cubic lead titanate, optimization started from an orthorhombic Pmmm cell | PBE | cell volume per atom 12.5 Å³/atom [experimental value: PbTiO3 (P4mm): volume 12.68 Å³/atom (298 K, diffraction)]
cubic perovskite potassium nickel trifluoride (Pm-3m), (001) biaxial strain, ε = +0.75% | PBE (remark: not the ground state) | cell volume per atom 13.6 Å³/atom
CsNbSe3 (Pm-3m) | PBEsol | cell volume per atom 26.5 Å³/atom
Cd<sub>2</sub>STe (Cm) | PBE | cell volume per atom 25.6 Å³/atom
δ3-molybdenum mononitride | PET-OMAD-S (machine-learned potential) | cell volume per atom 9.8 Å³/atom [experimental value: volume 10.01 Å³/atom (diffraction)]
Ta<sub>2</sub>Nb<sub>2</sub>VMoN<sub>6</sub> (P-6) | r2SCAN | cell volume per atom 11.0 Å³/atom
Ag<sub>3</sub>Cu<sub>3</sub>Sn<sub>2</sub> (Pm), +1% strain applied along the [001] axis | r2SCAN | cell volume per atom 16.6 Å³/atom
ScGe<sub>2</sub>SbSe<sub>5</sub> (P3m1), -1.5% strain applied along the [1-100] axis | rev-vdW-DF2 | cell volume per atom 24.0 Å³/atom
Al<sub>4</sub>Ga<sub>4</sub>P<sub>5</sub>As<sub>3</sub> (Cm) | PET-OMat-S (machine-learned potential) | cell volume per atom 21.9 Å³/atom
Ru<sub>2</sub>AsSi (Fm-3m) | SevenNet-l3i5 (machine-learned potential) | cell volume per atom 13.5 Å³/atom
Ba<sub>2</sub>HfPbO<sub>6</sub> (P4/mmm), (001) biaxial strain, ε = +1.5% | PET-OMAD-S (machine-learned potential) | cell volume per atom 15.4 Å³/atom
CuZrTeO6 (P42nm) | SevenNet-0+D3(BJ) (machine-learned potential) | cell volume per atom 11.9 Å³/atom
Sb2Se3 (C2/m) | LDA | cell volume per atom 25.6 Å³/atom [experimental value: Sb2Se3 (Pnma): volume 26.92 Å³/atom (diffraction)]
Au<sub>2</sub>Ni<sub>3</sub>Sn<sub>2</sub> (C2/m) | PBE | cell volume per atom 17.5 Å³/atom
Fe<sub>2</sub>Ni<sub>2</sub>O (Cmmm), +0.75% strain applied along the [001] axis | PBEsol | cell volume per atom 10.6 Å³/atom
K<sub>4</sub>CuAlF<sub>8</sub> (C2/m) | PBEsol | cell volume per atom 15.6 Å³/atom
TaNbN<sub>2</sub> (P-6m2), at 3 GPa | PET-MAD-S 1.6 (machine-learned potential) | cell volume per atom 10.5 Å³/atom
LiV2O4 (P21/m), -4.5% uniaxial strain along [001] | SevenNet-l3i5 (machine-learned potential) | cell volume per atom 11.4 Å³/atom [experimental value: unstrained LiV2O4 (Fd-3m): volume 10.00 Å³/atom (295 K, diffraction)]
lead tetrafluoride (I4/mmm), at 2 GPa | vdW-DF-cx | cell volume per atom 14.4 Å³/atom [experimental value: PbF4 (I4/mmm) at ambient pressure: volume 14.48 Å³/atom (diffraction)]
Fe<sub>6</sub>GeSi (P4/mmm), (001) biaxial strain, ε = +1% | PBE | cell volume per atom 11.9 Å³/atom
AuPbO<sub>2</sub> (P6<sub>3</sub>/mmc), -0.8% strain applied along the [0001] axis | PBE | cell volume per atom 19.0 Å³/atom
aluminum niobate (Cmmm), +2% strain applied along the [001] axis | PBE | cell volume per atom 10.6 Å³/atom
ScNbP<sub>2</sub>I<sub>2</sub> (Pm) | PET-OMAD-S+D3(BJ) (machine-learned potential) | cell volume per atom 24.6 Å³/atom
SnMoO<sub>5</sub> (Pm) | PBE | cell volume per atom 14.0 Å³/atom
Al<sub>4</sub>PAs<sub>3</sub> (R3m), (0001) biaxial strain, ε = -1.5% | PET-MAD-S 1.6 (machine-learned potential) | cell volume per atom 21.8 Å³/atom
GeSi<sub>7</sub> (P-43m), (001) biaxial strain, ε = -2.25% | Tersoff (force field) | cell volume per atom 19.9 Å³/atom
FePt2Co (P4/mmm) | PET-OMat-S (machine-learned potential) | cell volume per atom 13.1 Å³/atom
Al5BN6 (P3m1) | MACE-MPA-0 (machine-learned potential) | cell volume per atom 9.9 Å³/atom
wurtzite InAs (P63mc), +2% uniaxial strain along [1-100] | PBEsol+D3(BJ) | cell volume per atom 27.5 Å³/atom [experimental value: unstrained InAs (F-43m): volume 27.79 Å³/atom (diffraction)]
HfZrSi<sub>2</sub>O<sub>8</sub> (I-4) | PET-MAD-S 1.6 (machine-learned potential) | cell volume per atom 9.8 Å³/atom
Ga<sub>3</sub>ScO<sub>6</sub> (R32) | GFN1-xTB (tight binding) | cell volume per atom 10.1 Å³/atom
cubic perovskite lead hafnate | PBE | cell volume per atom 14.5 Å³/atom [experimental value: PbHfO3 (Pbam): volume 13.97 Å³/atom (diffraction)]